formula	space group	case	functional	remark	result	lab value
LaNbC$_{2}$	P4/mmm, #123	-	MACE-MPA-0 (machine-learned potential)	-	bulk modulus B$_{0}$ 174 GPa	-
Sn$_{2}$Ge$_{2}$SSe$_{3}$	Pm, #6	biaxially strained by +3% in the (001) plane, cell otherwise fixed	r2SCAN+rVV10	-	hole eff. mass (directional harmonic avg.) 0.735 m0; strain-induced change in total energy 11.58 meV/atom; average in-plane normal stress (+ tensile, − compressive) 2.290 GPa	-
WCu	Pm-3m, #221	-	LDA+SOC	doubtful: it includes the strain energy of another functional's geometry	formation energy 0.6 eV per atom	-
Ta$_{2}$WN$_{3}$	R32, #155	-	revPBE	-	volume 11 A^3/atom	-
HfTiOs$_{2}$As$_{2}$	Amm2, #38	-0.5% (100) biaxial strain	DFT (LDA)	-	strain-induced change in total energy 0.973 meV/atom; average in-plane normal stress (+ tensile, − compressive) -1.963 GPa	-
SiO$_{2}$	P1, #1	biaxially strained by -3.6% in the (001) plane, cell otherwise fixed	DFT-PBEsol	doubtful	hole eff. mass (directional harmonic avg.) 4.629 m0; strain-induced change in total energy 16.04 meV/atom	-
Fe$_{2}$Pt$_{3}$Ni$_{3}$	P4mm, #99	-	MACE-MPA-0 (machine-learned potential)	-	formation energy -0.2 eV per atom	-
CdSiN$_{2}$	R3m, #160	at the lattice parameters of ZnSiN$_{2}$	DFT-r2SCAN	-	calculated energy gap 0.6 eV	-
ZrTi$_{6}$PtSi$_{8}$	Pm, #6	at a pressure of 2.5 GPa	DFT-r2SCAN	-	average DOS within approximately ±0.4 eV of the Fermi level 0.472 states/eV per atom	-
SnSi$_{4}$CGe$_{4}$	R3m, #160	-	DFT-PBEsol	-	volume 20 A^3/atom	-
PrTl$_{3}$	Pm-3m, #221	-	DFT-PBE	not the ground state	average DOS within approximately ±0.2 eV of the Fermi level 1.472 states/eV per atom; average band velocity magnitude at E$_{F}$ 2.739 10⁵ m/s; DOS spin polarization near E$_{F}$ 54.27 %; polycrystalline shear modulus in the Voigt-Reuss-Hill approximation 22.44 GPa; VRH-averaged elastic modulus E 56.96 GPa; elastic stiffness c11 62.85 GPa	-
NdAu2Si2	I4/mmm	-	DFT-PBEsol	not the ground state	formation energy -0.7 eV per atom	-
Mg$_{5}$S$_{3}$Se$_{2}$	R3m, #160	-	DFT (LDA)	-	m$_{e}$* 0.21 m0	-
YSc$_{2}$AlN$_{4}$	I4/mmm, #139	+1% axial strain in the [100] direction	LAK	-	m$_{e}$* 0.32 m0	-
YScAl$_{2}$N$_{4}$	Pmm2, #25	-4.5% axial strain in the [100] direction	r2SCAN+rVV10	-	hole eff. mass (directional harmonic avg.) 0.421 m0	-
CuAu-ordered Ga2PAs	P-4m2	+2% biaxial strain in the (100) plane, other dimensions held	HSE06@PBE	-	calculated energy gap 1.2 eV	unstrained GaP0.5As0.5 (alloy, F-43m): band gap = 2.05 eV
SnGeSi$_{2}$N$_{4}$	I-4, #82	-	DFT (LDA)	-	formation energy -0.5 eV per atom	-
AuScTe$_{2}$	P-6m2, #187	at a pressure of 2 GPa	DFT (LDA)	-	volume 30 A^3/atom	-
InGaTe2	R3m	-	PBEsol+D3(BJ)	-	formation energy -0.2 eV per atom	-
Cr$_{3}$V$_{3}$C$_{4}$	P-3m1, #164	at a pressure of 5 GPa	DFT-PBEsol	-	calculated energy gap 0.0 eV	-
BiSbS$_{3}$	-	two-dimensional crystal, -1.6% equibiaxial in-plane strain	DFT (LDA)	doubtful	ionization energy 6.1 eV	-
ZrTiV$_{4}$Si$_{12}$	P2, #3	-	PET-MAD-S 1.6 (machine-learned potential)	-	formation energy -0.4 eV per atom	-
1T-SnSSe	-	P3m1 ordering, 50% unlike pairs	PBE+D3(BJ)	-	volume 24 A^3/atom	-
Ru$_{2}$CoSn	Fm-3m, #225	-	optB88-vdW	-	calculated energy gap 0.0 eV	-
Pb$_{4}$Sn$_{2}$Ta$_{2}$O$_{13}$	Imm2, #44	-	MACE-MPA-0 (machine-learned potential)	-	volume 15 A^3/atom	-
NbNBr	Pmn2$_{1}$, #31	+0.5% axial strain in the [100] direction	r2SCAN+D3(BJ)	-	average DOS within approximately ±0.2 eV of the Fermi level 0.423 states/eV per atom; strain-induced change in total energy 0.278 meV/atom; uniaxial stress σ (positive in tension) 0.737 GPa	-
orthorhombic FeB$_{4}$	-	-	DFT-r2SCAN	-	D$_{calc}$ 4.623 g/cc; mean nearest-neighbour distance 1.755 Å; cell length a 4.514 Å; b 5.254 Å; lattice constant c 3.001 Å; mean bond length between the Fe site and its 12 nearest neighbours 2.135 Å	a = 4.579, b = 5.298, c = 2.999 Å (orthorhombic Pnnm, single crystal X-ray diffraction, on the paper's own axes)
MgO	F-43m	-	DFT-PBEsol	-	D$_{calc}$ 2.794 g/cc; mean nearest-neighbour distance 1.981 Å; cell length a 4.576 Å; minimum distance from Mg to any other atom 1.981 Å	MgO (periclase, Fm-3m): density = 3.6 g/cm³ (specific gravity)
Au$_{2}$CuSn	P2$_{1}$/m, #11	-	DFT-PBEsol	-	D$_{calc}$ 13.81 g/cc; mean nearest-neighbour distance 2.708 Å; cell length a 5.275 Å; b 4.495 Å; lattice constant c 5.867 Å; conventional unit cell angle β 95.15 degrees	-
GeZnSn$_{2}$O$_{6}$	R3, #146	-	vdW-DF-C09	doubtful: it includes the strain energy of another functional's geometry	formation energy -1.5 eV per atom	-
anatase HfO$_{2}$	-	-	PBEsol+U	-	volume 14 A^3/atom	HfO2 (P21/c): volume = 11.53 Å³/atom (diffraction)
YIn2Cu3O6	C2/m	+2.4% uniaxial strain along [001]	PET-OMAD-S (machine-learned potential)	-	strain-induced change in total energy 2.972 meV/atom; uniaxial stress σ (positive in tension) 3.019 GPa	-